DFT results

| Crystal | Symmetry | Case | observed | Theory | Remark | Highest Γ-point phonon frequency [cm-1] |
|---|---|---|---|---|---|---|
| Ga3AlN2Sb2 | P3m1, #156 | - | - | DFT (r2SCAN) | without LO-TO splitting | 713 |
| Ta2V5 | I4/mmm, #139 | - | - | hybrid DFT (HSE06) | without LO-TO splitting | 287 |
| SrCoSi6 | P4/mmm | - | - | DFT (PBEsol) | without LO-TO splitting | 456 |
| KScCdF6 | P312 | - | - | DFT (PBEsol) | without LO-TO splitting | 473 |
| rocksalt indium phosphide | Fm-3m, #225 | uniaxially strained by -0.75% along [111] | unstrained InP (zinc blende (B3), F-43m): highest zone-centre phonon 306.9 cm⁻¹ (confocal micro-Raman) | DFT (r2SCAN) | without LO-TO splitting | 161 |
| ScCuAl2 | P4/mmm, #123 | - | - | AM05 | without LO-TO splitting | 366 |
| SrLaAsS | R3m, #160 | under +1.8% shear between [11-20] and [0001] | - | DFT (r2SCAN) | without LO-TO splitting | 211 |
| rutile-type zirconia | - | - | ZrO2 (monoclinic, P21/c): highest zone-centre phonon 753 cm⁻¹ (powder, Raman spectroscopy) | hybrid DFT (HSE06) | without LO-TO splitting | 787 |
| Ba2SrS3 | Immm, #71 | - | - | DFT (r2SCAN) | without LO-TO splitting | 214 |
| Cs2TlVSe4 | I-42m, #121 | P = 2 GPa | - | DFT (r2SCAN) | without LO-TO splitting | 388 |
| Rb2Cu2SSe | Amm2 | - | - | r2SCAN+D3(BJ)-ATM | without LO-TO splitting | 409 |
| Cs2SrF4 | I4/mmm | -0.5% biaxial strain in the (001) plane | - | HISS+SOC | without LO-TO splitting | 376 |
| CdLa3O | Pm-3m, #221 | +2% strain along [110], no Poisson relaxation | - | HSE12s | without LO-TO splitting | 330 |
| Mg4LaY | F-43m, #216 | - | - | DFT (PBEsol) | without LO-TO splitting | 323 |
| LuCoH6 | R-3m, #166 | biaxially strained by +2.25% in the (0001) plane, cell otherwise fixed | - | DFT (r2SCAN) | without LO-TO splitting | 2050 |
| Cd4SnTe5 | R3m, #160 | with the lattice vectors of Cd4ZnTe5 | - | DFT (r2SCAN) | without LO-TO splitting | 174 |
| stannite copper zinc silicon sulfide | - | - | - | vdW-DF2 | without LO-TO splitting | 440 |
| InSb3P2As2 | Cm, #8 | - | - | PET-OMAD-S (machine-learned potential) | without LO-TO splitting | 315 |
| CaPb2F6 | Immm, #71 | - | - | SevenNet-0 (machine-learned potential) | without LO-TO splitting | 315 |
| Sc2InAl3Sb6 | Pm, #6 | - | - | PET-OMat-S (machine-learned potential) | without LO-TO splitting | 260 |
| Ti2PdAl8 | P4/mmm, #123 | - | - | SevenNet-0 (machine-learned potential) | without LO-TO splitting | 286 |
| ZrPt8 | I4/mmm | - | - | DFT (r2SCAN) | without LO-TO splitting | 206 |
| KSrBiI6 | P312, #149 | - | - | DFT (r2SCAN) | without LO-TO splitting | 133 |
| SiGe | R-3m | +1% biaxial strain in the (11-20) plane | Si0.5Ge0.5 (diamond-type random alloy, Fd-3m): highest zone-centre phonon 490 cm⁻¹ (film, 300 K, Raman scattering) | DFT (PBEsol) | without LO-TO splitting | 476 |
| BaPbF4 | P4/mmm | - | - | DFT (r2SCAN) | without LO-TO splitting | 326 |
| zinc-blende HgSe | F-43m | +2% biaxial strain in the (110) plane, other dimensions held | unstrained HgSe (F-43m): highest zone-centre phonon 133 cm⁻¹ (90 K, Raman scattering) | DFT (PBEsol) | without LO-TO splitting | 113 |
| Ba2Sr2InGa3Al4 | I4mm, #107 | under +1.5% shear between [110] and [001] | - | DFT (PBEsol) | without LO-TO splitting | 262 |
| CsRb3H4Se4 | P1, #1 | - | - | DFT (r2SCAN) | without LO-TO splitting | 2368 |
| GaAl3SbAs3 | R3m, #160 | uniaxially strained by -2.4% along [1-100] | - | DFT (r2SCAN) | without LO-TO splitting | 373 |
| ordered Ge0.2Si0.8 | I-4m2, #119 | P = 1.5 GPa | - | BLYP | without LO-TO splitting | 479 |
| Mg6GeO8 | Fm-3m, #225 | P = 12 GPa | - | DFT (r2SCAN) | without LO-TO splitting | 657 |
| PtAu4 | I4/m, #87 | +0.75% (100) biaxial strain | - | EAM (force field) | without LO-TO splitting | 128 |